DFT results

- Cr3Ge in Fm-3m, +0.5% biaxial strain in the (111) plane: HSE06 density of states N(E) averaged over approximately E<sub>F</sub> ± 0.2 eV 0.422 states/eV per atom, spin polarisation in the vicinity of the Fermi level -96.68 %, maximum atom-resolved spin moment 3.198 μB
- tetragonal FeCo<sub>5</sub>Al<sub>4</sub> in P4/mmm, at a pressure of 5 GPa: PBEsol+SOC density of states N(E) averaged over approximately E<sub>F</sub> ± 0.2 eV 0.474 states/eV per atom, maximum atom-resolved spin moment 2.732 μB, maximum absolute site-resolved orbital moment m<sub>orb</sub> 0.048 μB
- tetragonal BaPtN in P4<sub>2</sub>/mmc: PBEsol formation energy -0.73 eV per atom
- monoclinic MoBr<sub>4</sub> (molybdenum tetrabromide) in C2/m, uniaxial strain ε = +1.6% along [001]: r2SCAN+rVV10 a-axis lattice constant 12.20 Å, lattice parameter b 6.926 Å, lattice parameter c 8.744 Å, crystal density 5.057 g/cc, mean NN distance 2.506 Å, shortest Br–X distance (X in the first shell) 2.459 Å
- C14H14B2N2O12Pt in P-1, at 4.5 GPa: HSE06+D3(BJ) theoretical smallest valence-to-conduction band gap at the same k-point 2.607 eV
- 1T'-tantalum ditelluride in C2/m, at a pressure of 6 GPa: rev-vdW-DF2 volume 23.9 Å³ per atom [experimental value: TaTe2 (C2/m) at ambient pressure: volume = 26.32 Å³/atom (diffraction)]
- rhombohedral Cs<sub>2</sub>Rb<sub>2</sub>HgSb<sub>2</sub> in R-3m: PBEsol crystal density 4.125 g/cc, mean NN distance 3.307 Å, a-axis lattice constant 6.268 Å, lattice parameter c 31.27 Å, mean bond length between the Rb site and its 12 nearest neighbours 4.198 Å
- B2 ZnY: optB88-vdW C<sub>44</sub> 41.41 GPa, Poisson's ratio from the Hill-averaged bulk and shear moduli 0.279, isotropic aggregate V<sub>P</sub> 4.330 km s⁻¹, transverse elastic wave velocity in the polycrystal 2.399 km s⁻¹, θ<sub>D</sub> from the mean sound velocity 280.7 K [experimental value: C44 = 47.3 GPa (single crystal, single-crystal measurement), Debye temperature = 306.8 K (single crystal, from elastic constants, single-crystal elastic constants)]
- triclinic Pt<sub>7</sub>Ni<sub>4</sub> in P-1, +2% biaxial strain parallel to (010): OFR2 density of states N(E) averaged over approximately E<sub>F</sub> ± 0.4 eV 1.368 states/eV per atom, spin polarisation in the vicinity of the Fermi level -39.75 %, maximum atom-resolved spin moment 0.852 μB
- trigonal Ga<sub>2</sub>AlAs<sub>2</sub>Sb in P3m1: r2SCAN a-axis lattice constant 4.114 Å, lattice parameter c 20.37 Å, crystal density 4.871 g/cc, mean NN distance 2.502 Å
- monoclinic C<sub>14</sub>H<sub>18</sub>Ag<sub>2</sub>Cl<sub>4</sub>N<sub>2</sub> in C2/m, -1.5% biaxial strain parallel to (001): r2SCAN theoretical smallest valence-to-conduction band gap at the same k-point 0.937 eV
- tetragonal Pb<sub>4</sub>CdS<sub>3</sub>Se<sub>2</sub> in I4/mmm, uniaxial strain ε = -1.2% along [001]: HSE06 theoretical band gap 0.88 eV
- monoclinic Fe<sub>3</sub>Pt<sub>8</sub> in C2/m: HSE06 magnetization M 1.23 μB/atom
- rhombohedral Sc<sub>3</sub>Hf<sub>2</sub>N<sub>4</sub> in R-3m: r2SCAN formation energy -1.88 eV per atom
- rhombohedral Ba<sub>2</sub>PtCu in R3m: HISS theoretical band gap 0.00 eV
- α-silver aluminate, uniaxial strain ε = -2.4% along [1-100]: MACE-MPA-0 (machine-learned potential) volume 11.4 Å³ per atom [experimental value: unstrained AgAlO2 (P63/mmc): volume = 11.09 Å³/atom (diffraction)]
- Zr8Mo in I4/mmm: r2SCAN a-axis lattice constant 10.84 Å, lattice parameter c 3.394 Å, crystal density 6.871 g/cc, mean NN distance 2.963 Å
- Hf4SeS3Te4 in Cm: rev-vdW-DF2 formation energy -1.21 eV per atom
- La2Pd5PtSi in Cm: OFR2 density of states N(E) averaged over approximately E<sub>F</sub> ± 0.2 eV 0.382 states/eV per atom
- orthorhombic Mn<sub>13</sub>Fe<sub>3</sub> in Amm2: SevenNet-0 (machine-learned potential) lowest ω<sub>opt</sub>(Γ) (< 0 if imaginary) 90.86 cm^-1
- tetragonal BaSr<sub>2</sub>CaSb<sub>2</sub>O in I4mm: SCAN0 theoretical band gap 2.38 eV
- orthorhombic tantalum(V) nitride, uniaxial ε_[100] = +3%, ε<sub>⊥</sub> = 0: HSE06@PBE theoretical smallest valence-to-conduction band gap at the same k-point 2.576 eV
- rhombohedral B<sub>5</sub>PAs<sub>3</sub>Sb in R3m, -1% biaxial strain parallel to (0001): r2SCAN a-axis lattice constant 3.387 Å, lattice parameter c 42.04 Å, crystal density 5.149 g/cc, mean NN distance 2.046 Å, shortest P–X distance (X in the first shell) 1.952 Å, distance from phosphorus to the furthest atom in its first coordination sphere 2.051 Å
- chalcopyrite LiInS2 in I-42d: OFR2 CBM effective mass 0.31 mₑ
- rhombohedral MgMnSn<sub>2</sub>O<sub>6</sub> in R3: r2SCAN (remark: doubtful) hole conductivity effective mass (directional harmonic mean) 2.816 mₑ
- monoclinic Mn<sub>2</sub>W<sub>5</sub> in C2/m: r2SCAN density of states N(E) averaged over approximately E<sub>F</sub> ± 0.2 eV 0.706 states/eV per atom, spin polarisation in the vicinity of the Fermi level 39.20 %, maximum atom-resolved spin moment 2.684 μB
- Cd3SSeTe in Imm2, #44: BLYP+D3(BJ) (remark: without LO-TO splitting) highest phonon wavenumber at q = 0 (without LO–TO splitting) 263 cm^-1
- LaCrO3 in R-3c: HSE06 theoretical smallest valence-to-conduction band gap at the same k-point 4.500 eV, maximum atom-resolved spin moment 2.801 μB [experimental value: LaCrO3 (Pnma): band gap = 3.21 eV (powder), ordered moment = 2.49 μB (powder, for Cr, neutron diffraction)]
- rhombohedral Cd<sub>4</sub>Zn<sub>3</sub>S<sub>6</sub>Se in R3m: PET-OMat-S+D3(BJ) (machine-learned potential) C<sub>44</sub> 17.31 GPa, Poisson's ratio from the Hill-averaged bulk and shear moduli 0.350, isotropic aggregate V<sub>P</sub> 4.354 km s⁻¹, transverse elastic wave velocity in the polycrystal 2.093 km s⁻¹, θ<sub>D</sub> from the mean sound velocity 246.0 K
- hexagonal SrLa<sub>2</sub>Zn<sub>3</sub>Ag<sub>3</sub> in P-62m: WC density of states N(E) averaged over approximately E<sub>F</sub> ± 0.2 eV 0.770 states/eV per atom
- cubic Mg<sub>6</sub>SnSiNF in F-43m, uniaxial strain ε = -2.4% along [111]: optB88-vdW E<sub>strained</sub> − E<sub>unstrained</sub> 3.595 meV per atom, uniaxial tensile stress (negative in compression) -2.532 GPa
- hexagonal In<sub>4</sub>SnC<sub>2</sub>Se in P-6m2: LDA density of states N(E) averaged over approximately E<sub>F</sub> ± 0.2 eV 0.271 states/eV per atom